Compound  Symmetry  Case  Functional  Remark  Result  expt.
ordered Sn0.5Ge0.5S2  -  sheet  GGA-PBEsol  -  electron affinity χ 5.54 eV  -
quartz (silica)  P3121  B-for-Si substitution (B_Si), 1 in 9  DFT-LDA  doubtful: it includes the strain energy of another functional's geometry  substitutional energy 4.07 eV  -
trigonal NbSnSe4  P-3m1  neutral Se vacancy (V_Se) (next to 3 Sn), 24-atom cell, from the pure elements  r²SCAN+D3(BJ)  -  formation energy 1.61 eV  -
orthorhombic ordered WGe0.25Si1.75  Amm2  neutral Si vacancy (V_Si) (site 5 of 5), 24-atom cell, from the pure elements  GGA-PBE  -  formation energy 2.54 eV  -
tetragonal SnIrO4(110) slab  I41md  9.3 Å film  MACE-MPA-0 (machine-learned potential)  -  surface energy γ 1.24 J/m^2  -
orthorhombic silicon disulfide  -  Sn-for-Si substitution (Sn_Si), 1 in 16  r²SCAN+D3(BJ)  -  a-axis length 5.517 Å; unit cell dimension b 9.597 Å; lattice parameter c 5.578 Å; mean distance between the dopant and its 4 nearest neighbours 2.383 Å; volumetric strain based on volume per atom 1.423 %  -
Al2Co  P-3m1  -  GGA-PBEsol  -  D(E) averaged from about 0.4 eV below to about 0.4 eV above E_F 0.638 states/eV per atom; near-E_F spin polarization -12.66 %; maximum local spin moment 0.477 μB  -
trigonal CaCd2P2(11-20) slab  P-3m1  6.5 Å film  GGA-PBE  -  computed E_g 0.47 eV  bulk CaCd2P2 (P-3m1): band gap 1.58 eV (powder, photoluminescence)
orthorhombic ordered PtGe0.5Si0.5  Pmma  -  r2SCAN meta-GGA  -  D(E) averaged from about 0.4 eV below to about 0.4 eV above E_F 0.173 states/eV per atom  -
hexagonal ordered Na0.75Li0.25S(11-20) slab  P-6m2  10.8 Å film  HSE06 hybrid DFT  -  ionisation energy 4.85 eV  -
rhombohedral ordered Sn0.5Ge0.25Si0.25  R3m  -  HSE06 hybrid DFT  -  computed E_g (direct) 0.547 eV  -
BiSbRuFeO6  R3  -  MACE-MPA-0 (machine-learned potential)  -  shear modulus (VRH average) 25.97 GPa; Young's modulus E in the Hill approximation 70.75 GPa; elastic modulus C11 147.0 GPa; elastic modulus C12 108.0 GPa; elastic modulus C13 45.59 GPa; elastic modulus C33 111.6 GPa  -
θ-Al2O3  C2/m  -  DFT-LDA  -  ΔH_f -3.35 eV/atom  Al2O3 (phase not stated): formation enthalpy -1676 kJ/mol (298.15 K)
tetragonal AlPb  P4/mmm  -  GGA-PBE  -  mean atomic volume 25.2 Å³/atom  -
ordered WSe1.5S0.5  -  As-for-S substitution (As_S) in a sheet, 25% As  HSEsol  doubtful  electron affinity χ 5.09 eV  -
orthorhombic ordered YRe2Si0.5Ge0.5C  Amm2  -  optB88-vdW  -  D(E) averaged from about 0.4 eV below to about 0.4 eV above E_F 0.535 states/eV per atom  -
t-hafnium oxide  -  -  r2SCAN meta-GGA  -  ΔH_f -3.75 eV/atom  HfO2 (phase not stated): formation enthalpy -273.6 kcal/mol (298.15 K, combustion calorimetry)
monoclinic ordered GaP0.8As0.2(010) slab  Cm  5.8 Å film  GLLB-SC  -  computed E_g (direct) 1.460 eV  GaP0.8As0.2 (alloy, F-43m): smallest direct gap 2.44 eV (polycrystal, 1e+17 carriers per cm³, 300 K, electroreflectance)
orthorhombic PtNiGeSi  Pmn21  -  GGA-PBEsol  -  mean atomic volume 14.1 Å³/atom  -
rhombohedral KNa4CuSb2  R-3m  -  SevenNet-0 (machine-learned potential)  -  mean atomic volume 28.9 Å³/atom  -
Fe3Co4Ni  Amm2  -  EAM (force field)  -  shear modulus (VRH average) 48.87 GPa; Young's modulus E in the Hill approximation 133.0 GPa; maximum phonon frequency at Γ (simulation cell) 305.1 cm^-1; mixing enthalpy with respect to Amm2 Fe3Co5 and Amm2 Fe3Ni5 0.423 meV per atom  -
trigonal ordered In0.5Ga0.5N  P3m1  Si-for-In substitution (Si_In) (site 2 of 4), 8.33% Si  GGA-PBEsol  -  a-axis length 3.327 Å; lattice parameter c 21.88 Å; mean distance between the dopant and its 4 nearest neighbours 1.774 Å; volumetric strain based on volume per atom -2.159 %  -
orthorhombic PdNiSi2(010) slab  Pmc21  11.9 Å film  GGA-PBE  -  D(E) averaged from about 0.2 eV below to about 0.2 eV above E_F 0.470 states/eV per atom  -
orthorhombic HfSnO4(010) slab  Pnc2  9.8 Å film  GGA-PBE  -  ionisation energy 7.61 eV  -